Calculated properties

Formula  Space group  System  expt.  Theory  Remark  Result
SnBi2Se2Te2  R3m  sheet, 1 layer  -  rev-vdW-DF2  doubtful  ionization potential 4.7 eV
PtNiGeSi(100) slab  P2₁  14.6 Å thick film  -  DFT-PBEsol  -  work function 4.7 eV
indium(III) antimonide-I(110) slab  -  13.9 Å thick film  bulk InSb (cubic, F-43m): band gap = 0.18 eV (300 K)  SCAN  -  theoretical band gap 0.6 eV
Zr₃GeO₈  I-42m  Ta at the Zr position (4-fold site), 1-in-6 replacement  -  DFT-PBE  -  theoretical widest gap near the Fermi level 3.548 eV; theoretical gap between filled and empty levels 0.000 eV
YPtGa3  I-4m2  -  -  DFT-PBEsol  -  lattice constant a 4.055 Å; lattice constant c 10.81 Å
zirconium ditelluride (ZrTe₂)  P-3m1  two-dimensional (2D) nanosheet, 2L  -  r2SCAN+D3(BJ)+SOC  -  density of states within about 0.2 eV of the Fermi level 0.279 states/eV per atom
PtS-type platinum monoxide(101) slab  -  10.7 Å thick film  -  DFT-PBEsol  -  surface energy 1.0 J/m²
TiZrCN  P4/mmm  -  TiZrCN (alloy, Fm-3m): Young's modulus = 430 GPa (sound velocity)  SevenNet-0 (machine-learned potential)  -  shear modulus (Hill average) 133.6 GPa; Young's modulus (Hill average) 340.3 GPa; elastic constant C11 414.1 GPa; elastic constant C12 203.5 GPa; elastic constant C13 109.9 GPa; elastic constant C33 588.0 GPa
InGaTe2  R-3m  neutral In vacancy, 28-atom cell, from the pure elements  -  DFT (LDA)  -  defect formation energy 0.5 eV
Co4Cu  Immm  -  -  MEAM (force field)  -  volume 11 Å³ per atom
β-germanium(IV) nitride  -  Se at the N position (site 1 of 2), 1-in-16 replacement  -  MS2  doubtful: it includes the strain energy of another functional's geometry  substitution energy 3.2 eV
Al₄GeO₈(001) slab  C2/m  15.2 Å thick film  -  DFT-PBE  -  surface energy 1.4 J/m²